Computed values

[RPA@r2SCAN] Y₂Ni₂GeSi in No. 187 (remark: doubtful: it includes the strain energy of another functional's geometry): formation energy per atom = -0.79 eV per atom
[PET-MAD-S 1.6 (machine-learned potential)] epsilon-Ti₂N: formation energy per atom = -1.50 eV per atom [experiment: formation enthalpy = -1.373 eV/atom (handbook value quoted as experimental)]
[r2SCAN+rVV10] La₂NiInC in No. 123: formation energy per atom = -0.36 eV per atom
[PET-MAD-S 1.6 (machine-learned potential)] cubic Ti₂C: formation energy per atom = -0.80 eV per atom
[PET-MAD-S 1.6 (machine-learned potential)] Sr2AgAs in Fm-3m: formation energy per atom = -0.81 eV per atom
[DFT (PBEsol)] Au2In in Fd-3m: formation energy per atom = -0.06 eV per atom
[PET-OMat-S (machine-learned potential)] BaSrPdMg in No. 160: formation energy per atom = -0.38 eV per atom
[PET-OMAD-S (machine-learned potential)] PtPd in No. 187: formation energy per atom = 0.00 eV per atom
[DFT-LDA] inverse perovskite K₃AuO: formation energy per atom = -0.80 eV per atom
[optB88-vdW] W₂Mo₂Te₃S₃Se₂ in No. 6 (remark: doubtful: it includes the strain energy of another functional's geometry): formation energy per atom = -0.57 eV per atom
[SevenNet-0 (machine-learned potential)] Ir₃Ge in No. 140: formation energy per atom = -0.06 eV per atom
[DFT (PBEsol)] Sr2Mg2SeS3 in Pmm2: formation energy per atom = -1.73 eV per atom
[DFT-LDA] Ta₂W₄Nb in No. 166 (remark: doubtful: it includes the strain energy of another functional's geometry): formation energy per atom = -0.07 eV per atom
[rVV10] Ga₂Se₂Te in No. 160: formation energy per atom = -0.29 eV per atom
[MACE-MPA-0 (machine-learned potential)] LaNiGe₂Si in No. 107: formation energy per atom = -0.66 eV per atom
[DFT (PBEsol)] InGa₆AlN₈ in No. 111: formation energy per atom = -0.60 eV per atom